Compound; Symmetry; Case; Method; Remark; Maximum zone-center phonon frequency (no LO-TO splitting) [cm-1]; experiment
SnGeO4; I-4m2; +2.4% uniaxial strain along [001]; PBE+D3(BJ); without LO-TO splitting; 760; -
Ag2CuSn; Pmm2; -; PET-MAD-S 1.6 (machine-learned potential); without LO-TO splitting; 174; -
B1 hafnium carbide; -; -; optB86b-vdW; without LO-TO splitting; 438; -
InTi2C; P6_3/mmc; P = 12 GPa; CHGNet 0.3.0 (machine-learned potential); without LO-TO splitting; 520; -
Ge2SnN4; P21/m; -; MACE-MPA-0 (machine-learned potential); without LO-TO splitting; 769; -
cuprite-type Ag2O; Pn-3m; at 2 GPa; DFT (r2SCAN); without LO-TO splitting; 572; Ag2O (Pn-3m) at ambient pressure: highest zone-centre phonon = 540 cm⁻¹ (powder, 300 K, far-infrared absorption)
alpha-Ga2O3; R-3c; -; GFN1-xTB (tight binding); without LO-TO splitting; 537; Ga2O3 (corundum, R-3c): highest zone-centre phonon = 686.7 cm⁻¹ (film, Raman scattering)
CaGa2As2; R-3m; -; PET-OMAD-S (machine-learned potential); without LO-TO splitting; 272; -
InBAs2; P-4m2; +1.5% biaxial strain in the (001) plane; DFT (PBE); without LO-TO splitting; 549; -
Al2BiLaO6; P4/mmm; -; r2SCAN+D3(BJ)-ATM; without LO-TO splitting; 715; -
Al2In5P4As3; R3m; -; PET-OMat-S (machine-learned potential); without LO-TO splitting; 367; -
L12 Co3Nb; Pm-3m; -; PET-OMAD-S (machine-learned potential); without LO-TO splitting; 255; -
rock salt sodium bromide; -; +4.5% (001) biaxial strain, out-of-plane dimension fixed; DFT (PBEsol); without LO-TO splitting; 140; NaBr (Fm-3m): highest zone-centre phonon = 135 cm⁻¹ (film, far-infrared transmission)
Mg3P; Pm-3m; -; DFT (LDA); without LO-TO splitting; 305; -
TaGe; F-43m; -; DFT (PBE); without LO-TO splitting; 234; -
Ni6PdIrSi8; Pm; -; MACE-MPA-0 (machine-learned potential); without LO-TO splitting; 395; -
PbZrBa2O6; Fm-3m; (111) in-plane biaxial strain of -1%; DFT (PBEsol); without LO-TO splitting; 762; -
InAl3P4; P-43m; +1% [001] uniaxial strain; PET-OMAD-S (machine-learned potential); without LO-TO splitting; 419; -
TiPbCSn; P3m1; -; MACE-MPA-0 (machine-learned potential); without LO-TO splitting; 554; -
α-tin; -; -; SevenNet-0 (machine-learned potential); without LO-TO splitting; 155; Sn (diamond cubic (alpha-Sn), Fd-3m): highest zone-centre phonon = 198 cm⁻¹ (film, 300 K, Raman spectroscopy)
LiCd5O3F5; R3m; -; SevenNet-l3i5+D3(BJ) (machine-learned potential); without LO-TO splitting; 574; -
Au2BrCl; I4_1md; -; PBE+D3(BJ); without LO-TO splitting; 299; -
Cu3Rh; Cmmm; (001) in-plane biaxial strain of -0.75%; PET-OMAD-S (machine-learned potential); without LO-TO splitting; 280; -
InScYN3; Imm2; -; PET-OMat-S+D3(BJ) (machine-learned potential); without LO-TO splitting; 538; -